rocksalt tantalum monocarbide, ε_biax = +1% in the (001) plane
functional: DFT (PBEsol)
crystal density: 14.39 g/cm3
avg. NN distance rNN: 2.214 angstrom
minimum first-shell distance around Ta: 2.214 angstrom
longest Ta–neighbour distance in the first coordination sphere: 2.242 angstrom
strain perpendicular to the (001) plane: -0.253 %
observed: unstrained TaC (NaCl type, Fm-3m): density = 14.5 g/cm³ (X-ray density)

InBN₂ in P4̄m2
functional: DFT (PBEsol)
crystal density: 6.435 g/cm3
avg. NN distance rNN: 1.776 angstrom
a: 2.919 angstrom
cell length c: 4.653 angstrom
avg. NN distance at the B site (4 neighbors): 1.664 angstrom

beta-cristobalite-type germanium oxide in I4̄2d
functional: DFT (PBEsol)
crystal density: 3.594 g/cm3
avg. NN distance rNN: 1.754 angstrom
a: 5.078 angstrom
cell length c: 7.498 angstrom
avg. NN distance at the Ge site (4 neighbors): 1.754 angstrom
observed: GeO2 (phase not stated): density = 4.228 g/cm³ (298 K)

LuInO3 in R-3c
functional: r2SCAN meta-GGA
crystal density: 8.056 g/cm3
avg. NN distance rNN: 2.069 angstrom
a: 5.703 angstrom
cell length c: 14.83 angstrom
avg. NN distance at the In site (3 neighbors): 2.032 angstrom
observed: LuInO3 (P63cm): density = 8.3 g/cm³

L12 ZrIr₃ in Pm3̄m
functional: DFT (PBEsol)
crystal density: 18.26 g/cm3
avg. NN distance rNN: 2.780 angstrom
a: 3.931 angstrom
avg. NN distance at the Zr site (12 neighbors): 2.780 angstrom
observed: a = 3.943 Å (Cu3Au type)

γ-magnesium orthogermanate, ε_biax = +2.25% in the (001) plane
functional: DFT (PBEsol)
crystal density: 4.254 g/cm3
avg. NN distance rNN: 1.871 angstrom
minimum first-shell distance around Mg: 2.048 angstrom
longest Mg–neighbour distance in the first coordination sphere: 2.105 angstrom
strain perpendicular to the (001) plane: -1.841 %
observed: unstrained Mg2GeO4 (spinel, Fd-3m): density = 4.389 g/cm³ (single crystal, 298 K)

Y3ZrB8 in P6/mmm
functional: DFT (PBEsol)
crystal density: 5.416 g/cm3
avg. NN distance rNN: 2.114 angstrom
a: 6.499 angstrom
cell length c: 3.726 angstrom
mean nearest-neighbour (NN) distance of yttrium for a coordination number of 12: 2.655 angstrom
mean nearest-neighbour (NN) distance of zirconium for a coordination number of 12: 2.612 angstrom

BaZn in Pm3̄m
functional: DFT (PBEsol)
crystal density: 5.323 g/cm3
avg. NN distance rNN: 3.450 angstrom
a: 3.984 angstrom
avg. NN distance at the Zn site (8 neighbors): 3.450 angstrom
observed: a = 4.09 Å (CsCl type)

LaY3S4 in Pm-3m
functional: DFT (PBEsol)
crystal density: 5.165 g/cm3
avg. NN distance rNN: 2.779 angstrom
a: 5.557 angstrom
mean nearest-neighbour (NN) distance of lanthanum for a coordination number of 6: 2.779 angstrom
mean nearest-neighbour (NN) distance of yttrium for a coordination number of 6: 2.779 angstrom

NbSiC in P4/nmm
functional: r2SCAN meta-GGA
crystal density: 6.191 g/cm3
avg. NN distance rNN: 1.962 angstrom
a: 3.258 angstrom
cell length c: 6.722 angstrom
mean first-shell distance at the Si site: 1.868 angstrom

hexagonal vanadium disilicide
functional: DFT (PBEsol)
crystal density: 4.760 g/cm3
avg. NN distance rNN: 2.471 angstrom
a: 4.526 angstrom
cell length c: 6.318 angstrom
avg. NN distance at the V site (10 neighbors): 2.562 angstrom
observed: density = 4.63 g/cm³ (C40), a = 4.56, c = 6.36 Å (C40)

ZrMoN₂ in P6̄m2
functional: DFT (PBEsol)
crystal density: 8.351 g/cm3
avg. NN distance rNN: 2.177 angstrom
a: 2.977 angstrom
cell length c: 5.573 angstrom
avg. NN distance at the Zr site (6 neighbors): 2.289 angstrom

K₃LiBr₄ in Pm3̄m
functional: DFT (PBEsol)
crystal density: 2.881 g/cm3
avg. NN distance rNN: 3.174 angstrom
a: 6.348 angstrom
mean nearest-neighbour (NN) distance of lithium for a coordination number of 6: 3.174 angstrom
mean nearest-neighbour (NN) distance of potassium for a coordination number of 6: 3.174 angstrom

Li2CuSb in F-43m
functional: DFT (PBEsol)
crystal density: 5.429 g/cm3
avg. NN distance rNN: 2.705 angstrom
a: 6.246 angstrom
avg. NN distance at the Sb site (8 neighbors): 2.705 angstrom

ZnHg₃Te₄ in P4̄3m
functional: DFT (PBEsol)
crystal density: 7.449 g/cm3
avg. NN distance rNN: 2.713 angstrom
a: 6.403 angstrom
mean nearest-neighbour (NN) distance of zinc for a coordination number of 4: 2.651 angstrom
mean nearest-neighbour (NN) distance of mercury for a coordination number of 4: 2.815 angstrom

W3Nb in Pm-3m
functional: r2SCAN meta-GGA
crystal density: 15.94 g/cm3
avg. NN distance rNN: 2.874 angstrom
a: 4.064 angstrom
avg. NN distance at the Nb site (12 neighbors): 2.874 angstrom

NbV₂B₆ in R3̄m
functional: DFT (PBEsol)
crystal density: 5.828 g/cm3
avg. NN distance rNN: 1.933 angstrom
a: 5.240 angstrom
cell length c: 9.333 angstrom
mean nearest-neighbour (NN) distance of niobium for a coordination number of 12: 2.345 angstrom
mean nearest-neighbour (NN) distance of vanadium for a coordination number of 12: 2.336 angstrom

antifluorite Na2S in Fm-3m
functional: DFT (PBEsol)
crystal density: 1.882 g/cm3
avg. NN distance rNN: 2.817 angstrom
a: 6.507 angstrom
avg. NN distance at the Na site (4 neighbors): 2.817 angstrom
observed: density = 1.856 g/cm³ (cubic, 287 K), a = 6.53 Å (fluorite, X-ray diffraction)

AuCu3-type ScIn₃ in Pm3̄m
functional: DFT (PBEsol)
crystal density: 7.336 g/cm3
avg. NN distance rNN: 3.147 angstrom
a: 4.450 angstrom
avg. NN distance at the In site (12 neighbors): 3.147 angstrom
observed: a = 4.477 Å (Cu3Au type)

rocksalt potassium chloride in Fm3̄m
functional: DFT (PBEsol)
crystal density: 2.029 g/cm3
avg. NN distance rNN: 3.124 angstrom
a: 6.249 angstrom
avg. NN distance at the K site (6 neighbors): 3.124 angstrom
observed: density = 1.99 g/cm³ (300 K), a = 6.29 Å (298 K)

1T-niobium ditelluride in P3̄m1
functional: DFT (PBEsol)
crystal density: 7.589 g/cm3
avg. NN distance rNN: 2.782 angstrom
a: 3.629 angstrom
cell length c: 6.679 angstrom
avg. NN distance at the Nb site (6 neighbors): 2.782 angstrom
observed: NbTe2 (C2/m): density = 7.62 g/cm³; NbTe2 (P-3m1): a = 3.66 Å (nanostructure)

calcium disilicide in I4/mmm
functional: r2SCAN meta-GGA
crystal density: 2.218 g/cm3
avg. NN distance rNN: 2.438 angstrom
a: 4.225 angstrom
cell length c: 8.072 angstrom
mean first-shell distance at the Si site: 2.186 angstrom
observed: CaSi2 (C12, R-3m): density = 2.5 g/cm³

RuCu₂Al in P3̄m1
functional: DFT (PBEsol)
crystal density: 8.312 g/cm3
avg. NN distance rNN: 2.575 angstrom
a: 2.652 angstrom
cell length c: 8.368 angstrom
avg. NN distance at the Ru site (12 neighbors): 2.639 angstrom

metallic lithium in Fm3̄m, ε_biax = +1.2% in the (110) plane
functional: DFT (PBEsol)
crystal density: 0.564 g/cm3
avg. NN distance rNN: 3.016 angstrom
minimum first-shell distance around Li: 3.016 angstrom
longest Li–neighbour distance in the first coordination sphere: 3.095 angstrom
strain perpendicular to the (110) plane: -1.385 %
observed: unstrained Li (ccp, Fm-3m): density = 0.5445 g/cm³ (78 K)